Relaxed structures from a DFT study of Li on Mo's site in MoSe2 (P63/mmc)

They can include metastable forms and reference structures, such as a clean host or a free molecule. Learned potentials proposed many of the starting structures, and made any amorphous part.

A periodic cell (LiMo17Se36, charge -3), relaxed in r2SCAN+rVV10:
54
Lattice="9.916 0 0 4.958 8.5875 0 0 0 13.0926" pbc="T T T"
Se 1.704 0.902 1.61
Se 8.211 0.92 1.618
Se 4.944 0.955 1.607
Se 3.304 3.822 1.624
Se 6.635 3.817 1.628
Se 9.903 3.876 1.62
Se 4.966 6.727 1.641
Se 8.3 6.687 1.571
Se 11.55 6.67 1.583
Mo 3.331 1.908 3.268
Mo 6.554 1.897 3.27
Li 9.921 1.915 3.283
Mo 4.966 4.785 3.269
Mo 11.57 4.815 3.269
Mo 8.273 4.858 3.268
Mo 6.718 7.595 3.267
Mo 9.911 7.615 3.268
Mo 13.143 7.588 3.269
Se 1.704 0.902 4.921
Se 8.207 0.914 4.925
Se 4.945 0.951 4.929
Se 3.301 3.823 4.913
Se 6.636 3.817 4.908
Se 9.903 3.878 4.924
Se 4.968 6.727 4.898
Se 8.299 6.688 4.964
Se 11.55 6.667 4.952
Se 3.303 1.908 8.149
Se 6.613 1.904 8.147
Se 8.266 4.77 8.149
Se 11.564 4.768 8.146
Se 13.217 7.638 8.146
Se 9.915 1.908 8.154
Se 4.957 4.773 8.156
Se 6.61 7.635 8.15
Se 9.916 7.637 8.157
Mo 1.661 0.955 9.816
Mo 4.961 0.965 9.818
Mo 8.262 0.954 9.816
Mo 3.304 3.817 9.817
Mo 6.618 3.815 9.816
Mo 9.92 3.826 9.818
Mo 4.961 6.689 9.817
Mo 8.262 6.68 9.817
Mo 11.578 6.678 9.816
Se 3.3 1.905 11.487
Se 6.613 1.902 11.488
Se 9.916 1.907 11.478
Se 4.959 4.77 11.476
Se 8.263 4.769 11.483
Se 11.567 4.769 11.484
Se 6.612 7.637 11.485
Se 9.919 7.632 11.477
Se 13.218 7.638 11.486

A periodic cell (LiMo17Se36, charge -3, atomic moments summing to 1.7 μB), relaxed in r2SCAN+rVV10 with forces of up to 0.10 eV/Å left:
54
Lattice="9.916 0 0 4.958 8.5875 0 0 0 13.0926" pbc="T T T"
Se 1.72 0.904 1.598
Se 4.982 0.942 1.573
Se 8.262 0.959 1.627
Se 6.608 3.82 1.622
Se 9.908 3.894 1.6
Se 4.957 6.695 1.635
Se 8.284 6.686 1.59
Se 11.564 6.716 1.576
Se 3.248 3.787 1.653
Mo 3.377 1.823 3.271
Mo 6.558 1.897 3.266
Li 9.981 1.94 3.278
Mo 4.938 4.763 3.269
Mo 8.235 4.829 3.27
Mo 11.519 4.872 3.267
Mo 6.67 7.581 3.27
Mo 9.931 7.643 3.269
Mo 13.17 7.606 3.275
Se 1.728 0.902 4.943
Se 8.26 0.951 4.921
Se 3.246 3.789 4.885
Se 6.608 3.818 4.912
Se 9.904 3.891 4.94
Se 4.958 6.692 4.909
Se 8.286 6.685 4.949
Se 4.99 0.94 4.965
Se 11.561 6.708 4.963
Se 3.303 1.905 8.148
Se 6.612 1.904 8.148
Se 8.263 4.768 8.148
Se 11.563 4.769 8.147
Se 6.607 7.633 8.149
Se 13.219 7.64 8.144
Se 9.915 1.909 8.153
Se 4.955 4.771 8.154
Se 9.913 7.636 8.155
Mo 1.66 0.953 9.814
Mo 4.961 0.963 9.817
Mo 8.264 0.956 9.815
Mo 3.304 3.817 9.815
Mo 6.615 3.815 9.815
Mo 9.918 3.826 9.817
Mo 4.958 6.686 9.816
Mo 8.26 6.68 9.816
Mo 11.576 6.681 9.813
Se 3.3 1.903 11.485
Se 6.615 1.903 11.486
Se 9.916 1.907 11.478
Se 4.956 4.768 11.477
Se 8.261 4.768 11.482
Se 11.567 4.77 11.482
Se 6.609 7.636 11.484
Se 9.917 7.63 11.476
Se 13.218 7.638 11.483

A periodic cell (LiMo17Se36, charge -1), relaxed in r2SCAN+rVV10 with forces of up to 0.13 eV/Å left:
54
Lattice="9.916 0 0 4.958 8.5875 0 0 0 13.0926" pbc="T T T"
Se 1.758 0.862 1.584
Se 5.004 0.957 1.612
Se 8.313 0.977 1.626
Se 6.608 3.823 1.618
Se 9.889 3.965 1.591
Se 4.961 6.663 1.615
Se 8.292 6.698 1.566
Se 11.592 6.721 1.61
Se 3.228 3.775 1.652
Mo 3.335 1.811 3.273
Mo 6.621 1.913 3.273
Li 10.058 1.999 3.267
Mo 4.927 4.746 3.273
Mo 11.498 4.849 3.276
Mo 8.205 4.868 3.276
Mo 6.658 7.53 3.269
Mo 9.932 7.645 3.273
Mo 13.236 7.63 3.272
Se 5.005 0.957 4.935
Se 8.318 0.978 4.917
Se 3.23 3.774 4.896
Se 6.608 3.822 4.928
Se 4.962 6.665 4.928
Se 11.594 6.723 4.936
Se 1.752 0.863 4.951
Se 9.892 3.964 4.96
Se 8.288 6.701 4.98
Se 3.315 1.911 8.157
Se 6.623 1.911 8.157
Se 9.928 1.915 8.16
Se 4.963 4.774 8.163
Se 8.272 4.776 8.158
Se 11.576 4.778 8.156
Se 6.619 7.639 8.161
Se 9.927 7.641 8.162
Se 13.231 7.644 8.156
Mo 1.67 0.961 9.82
Mo 4.974 0.967 9.819
Mo 8.279 0.965 9.819
Mo 3.315 3.823 9.819
Mo 6.625 3.824 9.819
Mo 9.93 3.831 9.818
Mo 4.97 6.69 9.819
Mo 8.275 6.688 9.819
Mo 11.587 6.689 9.819
Se 3.315 1.91 11.482
Se 6.624 1.911 11.482
Se 9.928 1.916 11.478
Se 4.964 4.773 11.475
Se 8.272 4.776 11.477
Se 11.578 4.778 11.48
Se 6.619 7.638 11.48
Se 9.929 7.639 11.476
Se 13.231 7.642 11.481

A periodic cell (LiMo17Se36, charge -1, atomic moments summing to 1.7 μB), relaxed in r2SCAN+rVV10:
54
Lattice="9.916 0 0 4.958 8.5875 0 0 0 13.0926" pbc="T T T"
Se 1.717 0.904 1.592
Se 8.26 0.931 1.596
Se 4.995 0.956 1.618
Se 3.267 3.801 1.633
Se 6.624 3.802 1.636
Se 9.888 3.898 1.606
Se 4.963 6.681 1.617
Se 8.275 6.696 1.588
Se 11.561 6.69 1.6
Mo 13.196 7.621 3.249
Mo 3.315 1.851 3.253
Mo 6.601 1.894 3.295
Li 9.966 1.944 3.273
Mo 4.946 4.762 3.27
Mo 8.269 4.835 3.272
Mo 11.519 4.825 3.277
Mo 6.663 7.599 3.272
Mo 9.924 7.638 3.27
Se 1.694 0.891 4.937
Se 8.243 0.95 4.944
Se 4.951 0.951 4.927
Se 3.266 3.794 4.899
Se 6.617 3.82 4.926
Se 9.912 3.907 4.944
Se 4.95 6.691 4.908
Se 11.581 6.713 4.933
Se 8.28 6.688 4.953
Se 3.304 1.907 8.156
Se 6.611 1.905 8.152
Se 9.916 1.908 8.156
Se 4.954 4.77 8.158
Se 8.263 4.77 8.155
Se 11.566 4.771 8.155
Se 6.608 7.632 8.157
Se 9.916 7.634 8.159
Se 13.221 7.635 8.156
Mo 1.657 0.955 9.816
Mo 4.961 0.96 9.815
Mo 8.265 0.956 9.816
Mo 3.305 3.817 9.816
Mo 6.613 3.817 9.813
Mo 9.918 3.822 9.815
Mo 4.959 6.683 9.818
Mo 8.263 6.681 9.816
Mo 11.574 6.681 9.817
Se 3.304 1.905 11.479
Se 6.612 1.907 11.475
Se 9.915 1.908 11.475
Se 4.956 4.767 11.473
Se 8.261 4.769 11.474
Se 11.567 4.77 11.476
Se 6.61 7.633 11.476
Se 9.916 7.633 11.473
Se 13.22 7.635 11.479

A periodic cell (LiMo17Se36, charge +1), relaxed in r2SCAN+rVV10:
54
Lattice="9.916 0 0 4.958 8.5875 0 0 0 13.0926" pbc="T T T"
Se 1.744 0.891 1.582
Se 8.319 0.923 1.64
Se 5.023 0.952 1.615
Se 3.245 3.789 1.634
Se 6.617 3.789 1.645
Se 9.844 3.919 1.602
Se 4.976 6.656 1.609
Se 8.265 6.719 1.571
Se 11.539 6.662 1.599
Mo 3.311 1.835 3.237
Mo 13.2 7.617 3.212
Mo 6.601 1.884 3.341
Li 10.015 2.007 3.262
Mo 4.934 4.745 3.275
Mo 11.514 4.82 3.302
Mo 8.234 4.859 3.26
Mo 6.662 7.556 3.298
Mo 9.92 7.64 3.274
Se 1.67 0.846 4.933
Se 4.917 0.943 4.946
Se 8.267 0.993 4.921
Se 3.245 3.776 4.908
Se 6.615 3.834 4.943
Se 4.934 6.675 4.911
Se 11.595 6.737 4.936
Se 9.914 3.948 4.969
Se 8.295 6.672 4.98
Se 3.304 1.905 8.165
Se 6.612 1.899 8.157
Se 9.915 1.905 8.164
Se 4.951 4.769 8.165
Se 8.261 4.768 8.165
Se 11.567 4.77 8.162
Se 6.606 7.628 8.165
Se 9.916 7.631 8.167
Se 13.221 7.633 8.166
Mo 1.655 0.957 9.821
Mo 4.963 0.958 9.819
Mo 8.265 0.955 9.82
Mo 3.304 3.816 9.82
Mo 6.612 3.816 9.814
Mo 9.919 3.82 9.819
Mo 4.957 6.682 9.825
Mo 8.263 6.68 9.819
Mo 11.574 6.683 9.821
Se 3.304 1.905 11.479
Se 6.612 1.907 11.473
Se 9.913 1.909 11.476
Se 4.954 4.765 11.474
Se 8.257 4.769 11.473
Se 11.566 4.77 11.474
Se 6.608 7.631 11.473
Se 9.914 7.632 11.473
Se 13.216 7.637 11.482

A periodic cell (LiMo17Se36, charge -2, atomic moments summing to 0.9 μB), relaxed in r2SCAN+rVV10 with forces of up to 0.17 eV/Å left:
54
Lattice="9.916 0 0 4.958 8.5875 0 0 0 13.0926" pbc="T T T"
Se 1.744 0.879 1.59
Se 8.245 0.943 1.615
Se 4.979 0.953 1.611
Se 3.263 3.802 1.638
Se 6.601 3.828 1.615
Se 9.899 3.889 1.613
Se 4.96 6.72 1.637
Se 8.293 6.673 1.578
Se 11.559 6.695 1.587
Mo 3.341 1.861 3.269
Mo 6.584 1.927 3.269
Li 9.978 1.914 3.281
Mo 4.937 4.778 3.269
Mo 8.229 4.82 3.273
Mo 11.516 4.838 3.268
Mo 6.702 7.58 3.267
Mo 9.923 7.623 3.269
Mo 13.158 7.622 3.27
Se 1.747 0.877 4.944
Se 8.24 0.936 4.933
Se 4.981 0.951 4.927
Se 3.261 3.803 4.899
Se 6.598 3.827 4.925
Se 9.898 3.893 4.933
Se 4.96 6.719 4.901
Se 8.293 6.675 4.96
Se 11.559 6.693 4.95
Se 13.218 7.637 8.149
Se 3.303 1.907 8.152
Se 6.611 1.906 8.151
Se 9.915 1.907 8.155
Se 4.955 4.772 8.158
Se 8.263 4.769 8.152
Se 11.564 4.77 8.15
Se 6.608 7.634 8.154
Se 9.915 7.636 8.157
Mo 1.659 0.955 9.816
Mo 4.961 0.962 9.816
Mo 8.264 0.957 9.816
Mo 3.304 3.818 9.815
Mo 6.615 3.818 9.816
Mo 9.919 3.823 9.815
Mo 4.959 6.687 9.816
Mo 8.263 6.681 9.816
Mo 11.575 6.681 9.815
Se 3.302 1.905 11.482
Se 6.612 1.905 11.482
Se 9.915 1.908 11.476
Se 4.955 4.77 11.473
Se 8.263 4.768 11.477
Se 11.566 4.769 11.479
Se 6.609 7.635 11.481
Se 9.918 7.632 11.475
Se 13.217 7.636 11.481

A periodic cell (LiMo17Se36, charge -2, atomic moments summing to 2.6 μB), relaxed in r2SCAN+rVV10 with forces of up to 0.11 eV/Å left:
54
Lattice="9.916 0 0 4.958 8.5875 0 0 0 13.0926" pbc="T T T"
Se 1.699 0.917 1.592
Se 4.973 0.947 1.597
Se 8.247 0.94 1.602
Se 3.279 3.805 1.633
Se 6.628 3.811 1.631
Se 9.901 3.885 1.592
Se 4.963 6.692 1.629
Se 8.277 6.694 1.593
Se 11.563 6.693 1.596
Mo 3.337 1.864 3.266
Mo 6.574 1.881 3.275
Li 9.948 1.932 3.276
Mo 4.95 4.764 3.27
Mo 8.272 4.827 3.269
Mo 11.545 4.822 3.273
Mo 6.66 7.611 3.271
Mo 9.92 7.638 3.269
Mo 13.18 7.614 3.265
Se 1.695 0.911 4.946
Se 4.962 0.945 4.943
Se 8.24 0.944 4.942
Se 3.28 3.803 4.905
Se 6.627 3.815 4.911
Se 4.959 6.694 4.909
Se 8.28 6.69 4.946
Se 11.568 6.699 4.942
Se 9.908 3.887 4.95
Se 6.612 1.904 8.15
Se 13.22 7.638 8.15
Se 3.303 1.906 8.152
Se 9.915 1.908 8.155
Se 4.955 4.771 8.157
Se 8.264 4.769 8.151
Se 11.565 4.77 8.151
Se 6.608 7.634 8.152
Se 9.914 7.634 8.158
Mo 1.659 0.955 9.815
Mo 4.962 0.961 9.816
Mo 8.265 0.956 9.816
Mo 3.306 3.818 9.816
Mo 6.615 3.817 9.814
Mo 9.919 3.824 9.816
Mo 4.96 6.686 9.818
Mo 8.262 6.68 9.816
Mo 11.576 6.682 9.815
Se 3.302 1.905 11.482
Se 6.614 1.905 11.482
Se 9.916 1.907 11.477
Se 4.957 4.768 11.475
Se 8.262 4.768 11.478
Se 11.567 4.77 11.479
Se 6.61 7.635 11.481
Se 9.915 7.631 11.474
Se 13.218 7.637 11.481

A periodic cell (LiMo17Se36, atomic moments summing to 0.7 μB), relaxed in r2SCAN+rVV10 with forces of up to 0.12 eV/Å left:
54
Lattice="9.916 0 0 4.958 8.5875 0 0 0 13.0926" pbc="T T T"
Se 8.295 6.711 1.544
Se 1.756 0.841 1.602
Se 5.009 0.951 1.602
Se 6.609 3.82 1.619
Se 9.862 3.975 1.599
Se 4.966 6.655 1.607
Se 11.575 6.716 1.599
Se 8.351 0.987 1.675
Se 3.227 3.777 1.65
Mo 3.338 1.812 3.266
Mo 6.607 1.923 3.285
Li 10.092 2.03 3.269
Mo 4.93 4.746 3.273
Mo 8.191 4.894 3.271
Mo 11.498 4.852 3.279
Mo 6.672 7.501 3.275
Mo 9.927 7.645 3.273
Mo 13.237 7.61 3.261
Se 1.743 0.832 4.937
Se 4.988 0.946 4.948
Se 8.346 1 4.869
Se 3.229 3.773 4.895
Se 6.608 3.83 4.936
Se 4.958 6.66 4.93
Se 11.588 6.731 4.943
Se 9.877 3.979 4.952
Se 8.301 6.7 5.002
Se 3.314 1.911 8.159
Se 6.622 1.912 8.159
Se 9.927 1.914 8.161
Se 4.962 4.773 8.162
Se 8.27 4.775 8.161
Se 11.576 4.777 8.158
Se 6.618 7.636 8.163
Se 9.928 7.641 8.163
Se 13.231 7.641 8.161
Mo 1.668 0.963 9.819
Mo 4.973 0.966 9.818
Mo 8.28 0.965 9.819
Mo 3.316 3.823 9.819
Mo 6.623 3.825 9.818
Mo 9.93 3.828 9.818
Mo 4.97 6.688 9.819
Mo 8.276 6.688 9.819
Mo 11.586 6.688 9.819
Se 3.314 1.911 11.48
Se 6.622 1.912 11.477
Se 9.927 1.915 11.477
Se 4.963 4.772 11.475
Se 8.27 4.775 11.474
Se 11.577 4.777 11.478
Se 6.618 7.637 11.476
Se 9.929 7.639 11.474
Se 13.23 7.641 11.479

A periodic cell (LiMo17Se36, atomic moments summing to 2.4 μB), relaxed in r2SCAN+rVV10 with forces of up to 0.23 eV/Å left:
54
Lattice="9.916 0 0 4.958 8.5875 0 0 0 13.0926" pbc="T T T"
Se 1.708 0.877 1.609
Se 4.979 0.954 1.609
Se 8.295 0.959 1.641
Se 3.274 3.804 1.633
Se 6.625 3.824 1.621
Se 9.893 3.923 1.603
Se 4.967 6.675 1.619
Se 8.294 6.699 1.586
Se 11.574 6.71 1.595
Mo 3.319 1.869 3.274
Mo 6.605 1.918 3.272
Li 10.029 1.997 3.272
Mo 4.951 4.76 3.273
Mo 8.264 4.841 3.275
Mo 11.537 4.822 3.272
Mo 6.666 7.583 3.271
Mo 9.935 7.644 3.273
Mo 13.216 7.602 3.273
Se 1.712 0.877 4.937
Se 4.983 0.953 4.936
Se 8.298 0.955 4.903
Se 3.274 3.803 4.912
Se 6.625 3.822 4.926
Se 9.891 3.922 4.942
Se 4.969 6.675 4.926
Se 11.574 6.707 4.95
Se 8.293 6.702 4.96
Se 3.315 1.911 8.16
Se 6.623 1.912 8.16
Se 9.928 1.914 8.161
Se 4.966 4.775 8.163
Se 8.273 4.776 8.159
Se 11.577 4.776 8.159
Se 6.62 7.638 8.161
Se 9.927 7.64 8.163
Se 13.232 7.641 8.16
Mo 1.669 0.963 9.819
Mo 4.974 0.966 9.819
Mo 8.28 0.965 9.819
Mo 3.318 3.825 9.819
Mo 6.626 3.825 9.818
Mo 9.931 3.829 9.818
Mo 4.973 6.69 9.82
Mo 8.277 6.688 9.819
Mo 11.586 6.689 9.818
Se 3.315 1.912 11.479
Se 6.623 1.913 11.478
Se 9.927 1.915 11.476
Se 4.966 4.774 11.475
Se 8.273 4.777 11.476
Se 11.577 4.777 11.477
Se 6.621 7.639 11.478
Se 9.927 7.639 11.475
Se 13.231 7.641 11.478

A periodic cell (LiMo17Se36, charge -5), relaxed in r2SCAN+rVV10:
54
Lattice="9.916 0 0 4.958 8.5875 0 0 0 13.0926" pbc="T T T"
Se 1.681 0.926 1.62
Se 4.969 0.94 1.558
Se 8.243 0.946 1.614
Se 3.272 3.797 1.642
Se 6.624 3.816 1.626
Se 9.912 3.885 1.606
Se 4.963 6.694 1.643
Se 8.282 6.699 1.591
Se 11.564 6.712 1.568
Mo 3.384 1.843 3.27
Mo 6.529 1.881 3.262
Li 9.936 1.935 3.277
Mo 4.951 4.764 3.269
Mo 8.269 4.85 3.263
Mo 11.547 4.87 3.267
Mo 6.676 7.593 3.276
Mo 9.926 7.644 3.27
Mo 13.161 7.575 3.278
Se 1.701 0.921 4.931
Se 8.243 0.937 4.927
Se 3.27 3.8 4.894
Se 6.632 3.814 4.895
Se 9.908 3.869 4.927
Se 4.962 6.684 4.916
Se 8.286 6.692 4.948
Se 4.979 0.94 4.978
Se 11.558 6.7 4.974
Se 3.303 1.906 8.142
Se 6.616 1.897 8.139
Se 4.961 4.774 8.141
Se 8.258 4.769 8.142
Se 11.566 4.769 8.144
Se 6.603 7.625 8.14
Se 9.917 7.637 8.15
Se 13.218 7.644 8.132
Se 9.92 1.913 8.155
Mo 1.669 0.941 9.812
Mo 4.962 0.965 9.818
Mo 8.262 0.954 9.815
Mo 3.313 3.82 9.816
Mo 6.611 3.808 9.815
Mo 9.914 3.839 9.819
Mo 4.953 6.685 9.817
Mo 8.256 6.678 9.816
Mo 11.579 6.68 9.814
Se 3.301 1.905 11.491
Se 6.618 1.899 11.5
Se 9.922 1.909 11.477
Se 4.963 4.771 11.49
Se 8.251 4.77 11.488
Se 11.569 4.771 11.487
Se 6.606 7.632 11.492
Se 9.919 7.634 11.482
Se 13.216 7.644 11.491

A periodic cell (LiMo17Se36, charge -4, atomic moments summing to 0.9 μB), relaxed in r2SCAN+rVV10 with forces of up to 0.22 eV/Å left:
54
Lattice="9.916 0 0 4.958 8.5875 0 0 0 13.0926" pbc="T T T"
Se 1.697 0.918 1.636
Se 4.967 0.945 1.588
Se 8.238 0.931 1.618
Se 3.298 3.805 1.64
Se 6.633 3.818 1.627
Se 9.921 3.882 1.604
Se 8.302 6.689 1.587
Se 11.565 6.686 1.579
Se 4.978 6.713 1.651
Mo 3.371 1.874 3.28
Mo 6.556 1.891 3.267
Li 9.934 1.949 3.271
Mo 4.967 4.774 3.275
Mo 8.274 4.844 3.267
Mo 11.569 4.84 3.272
Mo 6.715 7.593 3.283
Mo 9.93 7.623 3.274
Mo 13.155 7.582 3.277
Se 1.722 0.909 4.941
Se 8.253 0.93 4.912
Se 3.295 3.811 4.911
Se 6.641 3.814 4.907
Se 9.918 3.861 4.926
Se 4.975 6.708 4.911
Se 4.982 0.942 4.96
Se 8.309 6.676 4.962
Se 11.563 6.679 4.969
Se 3.303 1.906 8.141
Se 6.615 1.902 8.142
Se 4.957 4.774 8.147
Se 8.264 4.769 8.143
Se 11.564 4.768 8.141
Se 6.609 7.631 8.141
Se 13.218 7.641 8.138
Se 9.916 1.911 8.15
Se 9.917 7.637 8.151
Mo 1.664 0.95 9.81
Mo 4.961 0.967 9.816
Mo 8.263 0.954 9.813
Mo 3.305 3.817 9.813
Mo 6.616 3.813 9.812
Mo 9.918 3.831 9.816
Mo 4.958 6.688 9.814
Mo 8.26 6.679 9.813
Mo 11.58 6.677 9.813
Se 3.299 1.904 11.487
Se 6.616 1.902 11.49
Se 9.918 1.907 11.476
Se 4.959 4.77 11.478
Se 8.258 4.769 11.483
Se 11.568 4.769 11.484
Se 6.611 7.636 11.484
Se 9.919 7.632 11.476
Se 13.219 7.64 11.486

A periodic cell (LiMo17Se36, charge +1), relaxed in r2SCAN+rVV10 with forces of up to 0.30 eV/Å left:
54
Lattice="9.916 0 0 4.958 8.5875 0 0 0 13.0926" pbc="T T T"
Se 8.258 6.758 1.538
Se 1.71 0.947 1.558
Se 5.024 0.996 1.58
Se 8.365 0.974 1.648
Se 3.253 3.836 1.589
Se 6.64 3.823 1.619
Se 9.855 3.955 1.583
Se 4.973 6.685 1.576
Se 11.541 6.714 1.565
Mo 3.297 1.875 3.184
Mo 4.94 4.774 3.241
Mo 8.249 4.907 3.241
Mo 13.201 7.646 3.186
Mo 9.911 7.687 3.239
Mo 6.607 1.915 3.309
Mo 11.525 4.863 3.253
Mo 6.644 7.597 3.266
Li 9.926 2.142 3.381
Se 1.65 0.887 4.895
Se 4.899 0.988 4.908
Se 8.221 0.99 4.936
Se 3.242 3.813 4.865
Se 6.623 3.868 4.912
Se 4.932 6.695 4.883
Se 8.287 6.731 4.944
Se 11.586 6.775 4.902
Se 9.914 4.022 4.959
Se 3.318 1.902 8.159
Se 6.624 1.895 8.15
Se 9.929 1.901 8.154
Se 4.965 4.763 8.16
Se 8.274 4.765 8.157
Se 11.583 4.766 8.156
Se 6.619 7.623 8.157
Se 9.929 7.627 8.16
Se 13.236 7.625 8.159
Mo 1.668 0.953 9.813
Mo 4.976 0.953 9.813
Mo 8.279 0.95 9.81
Mo 3.318 3.811 9.817
Mo 6.627 3.81 9.809
Mo 9.932 3.815 9.81
Mo 4.972 6.676 9.82
Mo 8.277 6.676 9.813
Mo 11.588 6.679 9.815
Se 3.316 1.899 11.473
Se 6.627 1.901 11.467
Se 9.926 1.904 11.466
Se 4.97 4.76 11.468
Se 8.271 4.764 11.466
Se 11.578 4.766 11.468
Se 6.622 7.628 11.466
Se 9.928 7.628 11.465
Se 13.23 7.633 11.475

A periodic cell (LiMo37Se76, charge -3, atomic moments summing to 1.7 μB), relaxed in r2SCAN+rVV10:
114
Lattice="-11.5687 -8.5875 0 -13.2214 5.725 0 -6.6107 0 -13.0926" pbc="T T T"
Se -16.452 -7.676 -11.484
Se -24.763 -4.79 -11.481
Se -21.464 -4.79 -11.47
Se -18.18 -4.692 -11.48
Se -26.389 -1.946 -11.498
Se -23.116 -1.915 -11.477
Se -19.838 -1.867 -11.48
Se -13.256 -1.933 -11.479
Se -9.965 -1.934 -11.486
Se -16.539 -1.846 -11.5
Se -24.824 0.936 -11.478
Se -11.598 0.93 -11.481
Se -8.305 0.924 -11.463
Se -21.502 0.977 -11.48
Se -18.195 0.993 -11.478
Se -14.876 0.955 -11.485
Se -16.492 3.797 -11.489
Se -19.845 3.86 -11.458
Se -14.946 -4.809 -11.436
Mo -14.792 -6.773 -9.819
Li -18.14 -6.663 -9.813
Mo -26.407 -3.839 -9.819
Mo -23.121 -3.829 -9.82
Mo -19.858 -3.76 -9.821
Mo -13.254 -3.836 -9.819
Mo -16.579 -3.698 -9.819
Mo -24.773 -0.973 -9.82
Mo -11.608 -0.981 -9.819
Mo -8.346 -0.979 -9.819
Mo -21.485 -0.923 -9.82
Mo -18.182 -0.911 -9.82
Mo -14.886 -0.939 -9.819
Mo -23.177 1.894 -9.819
Mo -19.853 1.934 -9.819
Mo -16.514 1.906 -9.819
Mo -13.234 1.893 -9.819
Mo -9.965 1.881 -9.819
Mo -18.116 4.72 -9.819
Se -16.449 -7.677 -8.153
Se -21.463 -4.788 -8.17
Se -14.945 -4.809 -8.201
Se -11.602 -4.79 -8.161
Se -18.179 -4.692 -8.16
Se -23.116 -1.915 -8.163
Se -19.838 -1.868 -8.161
Se -13.256 -1.933 -8.159
Se -9.965 -1.935 -8.152
Se -11.598 0.931 -8.158
Se -8.307 0.925 -8.171
Se -21.502 0.976 -8.159
Se -18.195 0.992 -8.161
Se -14.876 0.955 -8.153
Se -13.193 3.799 -8.158
Se -19.844 3.86 -8.18
Se -26.388 -1.946 -8.141
Se -16.54 -1.846 -8.139
Se -16.491 3.797 -8.149
Se -18.177 -6.679 -4.943
Se -14.872 -6.68 -4.939
Se -11.567 -6.678 -4.927
Se -23.137 -3.815 -4.932
Se -19.833 -3.816 -4.939
Se -16.526 -3.818 -4.941
Se -13.221 -3.819 -4.933
Se -9.917 -3.818 -4.931
Se -21.486 -0.955 -4.932
Se -18.18 -0.954 -4.934
Se -14.872 -0.954 -4.932
Se -11.568 -0.955 -4.935
Se -8.263 -0.953 -4.941
Se -4.957 -0.952 -4.94
Se -19.832 1.91 -4.934
Se -16.526 1.91 -4.933
Se -13.221 1.911 -4.933
Se -9.914 1.909 -4.941
Se -14.873 4.773 -4.931
Mo -13.222 -7.632 -3.268
Mo -21.485 -4.769 -3.271
Mo -18.178 -4.769 -3.279
Mo -14.873 -4.772 -3.273
Mo -11.568 -4.769 -3.267
Mo -8.263 -4.772 -3.273
Mo -23.134 -1.909 -3.266
Mo -19.833 -1.908 -3.272
Mo -16.526 -1.91 -3.275
Mo -13.22 -1.911 -3.271
Mo -9.914 -1.907 -3.273
Mo -6.609 -1.906 -3.274
Mo -18.179 0.956 -3.273
Mo -14.872 0.956 -3.272
Mo -11.567 0.956 -3.275
Mo -8.262 0.954 -3.28
Mo -4.954 0.955 -3.277
Mo -16.526 3.819 -3.272
Mo -13.22 3.819 -3.272
Se -14.874 -6.68 -1.607
Se -11.568 -6.678 -1.603
Se -23.136 -3.815 -1.604
Se -19.83 -3.818 -1.613
Se -16.527 -3.818 -1.613
Se -13.221 -3.818 -1.605
Se -9.915 -3.816 -1.606
Se -6.612 -3.816 -1.612
Se -21.484 -0.955 -1.604
Se -18.178 -0.954 -1.613
Se -14.874 -0.955 -1.613
Se -11.567 -0.953 -1.612
Se -8.261 -0.952 -1.615
Se -4.958 -0.952 -1.612
Se -16.526 1.91 -1.612
Se -13.219 1.911 -1.611
Se -9.913 1.908 -1.615
Se -6.609 1.91 -1.619
Se -14.874 4.774 -1.605
